Crystal & Space group & System & lab value & Method & V/N [Å^3/atom] \\
\hline
AuLiRb$_{2}$H$_{6}$ & I4/mmm, no. 139 & uniaxially strained by -0.5% along [100] & - & r2SCAN & 16 \\
cubic LaAlO3 & Pm-3m & - & volume 11.08 Å³/atom (diffraction) & MACE-MPA-0 (machine-learned potential) & 11 \\
BeMgO2 & I-42d & - & - & HSE06 & 9 \\
wurtzite germanium carbide & - & (0001) in-plane biaxial strain of -2.25% & - & PET-OMat-S (machine-learned potential) & 12 \\